DFT-LDA predicts that trigonal HfSnS4 in P3m1, No. 156 (ε_biax = +2% in the (0001) plane, all other strains zero) has a calculated band-gap energy of 0.86 eV.
r²SCAN gives tetragonal HfW2VO8 in P-4m2, No. 115 a calculated band-gap energy of 0.00 eV.
HSE06@PBE gives trigonal CsTlHfF6 in P3m1, No. 156 a calculated band-gap energy of 7.21 eV.
r²SCAN gives orthorhombic digold trioxide in Fdd2, No. 43 a calculated band-gap energy of 1.30 eV.
Experimentally, unstrained MoP2 (orthorhombic Cmc21) has a band gap of 0 eV (metallic, no gap). GGA-PBEsol gives orthorhombic molybdenum diphosphide in Cmc2_1, No. 36 (shear strain of +1.5% between the [100] and [010] directions) a calculated band-gap energy of 0.00 eV.
r²SCAN gives hexagonal Nb4TaC2N3 in P-6m2, No. 187 a calculated band-gap energy of 0.00 eV.
As measured, unstrained Ge2SSe (alloy, Pnma) has a band gap of 1.28 eV (optical absorption). PBE0@PBE gives orthorhombic Ge2SSe in Pmn2_1, No. 31 (ε_biax = -1% in the (010) plane) a calculated band-gap energy of 1.71 eV.
vdW-DF gives Co2Ag3Cu11 in P3m1 a calculated band-gap energy of 0.00 eV.